L12 ScGa3 (Pm-3m): theory against experiment

Band gap: calculated: optB88-vdW 0.00 eV; PBEsol+SOC 0.00 eV; DFT-PBE 0.00 eV; DFT-r2SCAN 0.00 eV; HISS 0.00 eV; vdW-DF-cx 0.00 eV; PBE+SOC 0.00 eV; r2SCAN-L 0.00 eV; DFT-PBEsol 0.00 eV; r2SCAN+SOC 0.00 eV; optB86b-vdW 0.00 eV; DFT (LDA) 0.00 eV; r2SCAN+rVV10 0.00 eV; DFT-HSE06 0.00 eV | lab: 0 eV (a metal, no gap)
Volume: calculated: DFT-PBEsol 16.59 Å³/atom; BEEF-vdW 17.74 Å³/atom; optB86b-vdW 17.02 Å³/atom; DFT-HSE06 17.04 Å³/atom; HISS 16.75 Å³/atom; DFT-PBE 17.53 Å³/atom; MACE-MPA-0 (machine-learned potential) 17.56 Å³/atom; rSCAN 16.86 Å³/atom; SCAN 16.85 Å³/atom; DFT (LDA) 16.03 Å³/atom; SevenNet-l3i5 (machine-learned potential) 17.53 Å³/atom; r2SCAN+rVV10 16.71 Å³/atom; optB88-vdW 17.69 Å³/atom; DFT-r2SCAN 16.91 Å³/atom | lab: 17.17 Å³/atom (diffraction)
Superconducting temperature: calculated: isotropic Eliashberg theory in PBEsol 1.6 K; anisotropic Eliashberg theory in PBEsol 1.7 K; r2SCAN, by Allen and Dynes formula 2.7 K; DFT-r2SCAN 2.3 K; r2SCAN, by McMillan's formula 2.6 K | lab: 2.1 K (give or take 0.2, by magnetisation, heat capacity and resistivity, on a single crystal)
Lattice constant a: calculated: DFT-r2SCAN 4.078 Å; DFT-PBEsol 4.051 Å; DFT-PBE 4.124 Å | lab: 4.095 Å (AuCu3 type)
Electron-phonon coupling: calculated: DFT-r2SCAN 0.57; linear response in PBEsol 0.53 | lab: 0.45 (by McMillan's formula, inverted McMillan formula from Tc and the Debye temperature)